BiCdBaH (P3m1) | DFT (PBEsol) (remark: without LO-TO splitting) | highest zone-center phonon frequency 1078 cm-1
chalcopyrite copper gallium selenide (I-42d), biaxially strained by +0.5% in the (100) plane | r2SCAN meta-GGA | lowest optical phonon at the zone centre (negative if imaginary) 65.79 cm⁻¹
rhombohedral LaGaO3 (R-3c) | DFT (PBEsol) | theoretical band gap 3.7 eV; vs lab value: LaGaO3 (Pnma): band gap = 4.4 eV
VFe4AlGe2 (R-3m) | HSE06 hybrid DFT | theoretical band gap 1.2 eV
Li2YSbTe2Se2 (P2/m) | r2SCAN0 (remark: doubtful: it includes the strain energy of another functional's geometry) | energy of mixing from Li2YSbTe4 and Li2YSbSe4 in the P2/m structure 50.48 meV/atom
Ti3TaNb2W3Al3 (Imm2) | DFT (PBEsol) (remark: without LO-TO splitting) | highest zone-center phonon frequency 342 cm-1
AuBa2 (P-3m1) | vdW-DF2 | bulk modulus 13 GPa
Bi2LaNaO6 (R3) | BLYP | formation energy -1.8 eV/atom
Rh3CoSi8 (P422) | MS2 (remark: doubtful: it includes the strain energy of another functional's geometry) | formation energy -0.3 eV/atom
Mg2Mn2SeTe3 (P-4m2) | DFT (PBEsol) (remark: not the ground state) | lowest optical phonon at the zone centre (negative if imaginary) 37.03 cm⁻¹
SnMnSr2O6 (I4/m), biaxially strained by -1.2% in the (001) plane | DFT (PBEsol) (remark: without LO-TO splitting) | highest zone-center phonon frequency 770 cm-1
GaCuRhTi (F-43m), biaxially strained by +2.4% in the (111) plane | DFT-LDA | volume 14 Å³/atom
NiZnAs (P4/nmm) | r2SCAN meta-GGA | lattice constant a 3.944 Å | lattice constant c 5.523 Å | density 7.691 g/cm³ | mean distance to the nearest neighbour 2.451 Å
CaCu4P2 (R-3m) | HSE06 hybrid DFT | elastic constant C33 147.1 GPa | elastic constant C44 32.75 GPa | Poisson's ratio (Hill average) 0.307 | longitudinal speed of sound in a polycrystal 5.138 km/s | transverse speed of sound in a polycrystal 2.713 km/s | elastic Debye temperature 365.6 K
Heusler Co2FeGe (Fm-3m) | DFT (PBEsol) | net magnetic moment 1.4 μB/atom; vs lab value: saturation moment per atom = 1.48 μB (Heusler)
trichromium silicide (Fm-3m), uniaxially strained by +1.6% along [001] | PBEsol+DMFT | largest lasting moment of a d shell in the paramagnet 0.652 μB | largest instantaneous moment of a d shell 2.118 μB | mass enhancement of the quasiparticles 1.648
CuNa5SbAs (R3m) | DFT (PBEsol) | theoretical band gap 0.4 eV
ZnAgNaSiTe4 (I-4) | DFT (PBEsol) | formation energy -0.3 eV/atom
V3TaGe2C2 (P3m1) | HSE06 hybrid DFT | volume 12 Å³/atom
SnGe3 (P-4m2) | HSE06 hybrid DFT (remark: doubtful: it includes the strain energy of another functional's geometry) | formation energy 0.1 eV/atom
VCa3O4 (P2/c) | r2SCAN meta-GGA | largest spin moment on one atom 2.351 μB
GaAu2Ti (P6_3/mmc) | r2SCAN meta-GGA | density of states within about 0.2 eV of the Fermi level 0.712 states/eV per atom
titanium orthosilicate (Cmmm), pressure: 5 GPa | r2SCAN meta-GGA | theoretical band gap 1.5 eV
Li2RbP (R-3m) | HSE06 hybrid DFT | theoretical band gap 1.3 eV
ZnCdSi2As4 (I-4) | PBE0 (remark: without LO-TO splitting) | highest zone-center phonon frequency 403 cm-1
Tl3TeBr (C2/m), biaxially strained by +3% in the (100) plane | SevenNet-l3i5 (machine-learned potential) | volume 39 Å³/atom
V4Hf2CN5 (P3m1) | DFT (PBEsol) | bulk modulus 302 GPa
La4Au3Li (P4/mmm) | DFT (PBEsol) | theoretical band gap 0.0 eV
solid hydrogen peroxide (HO) | HSE06+D3 (remark: without LO-TO splitting) | highest zone-center phonon frequency 3424 cm-1
Ga2AgTi (P4/mmm), fixed ZrAgGa2 cell | r2SCAN meta-GGA (remark: without LO-TO splitting) | highest zone-center phonon frequency 204 cm-1
titanium mononitride | rSCAN | density of states within about 0.4 eV of the Fermi level 0.412 states/eV per atom
FeBa2O3 (Immm) | optB86b-vdW | theoretical band gap 0.0 eV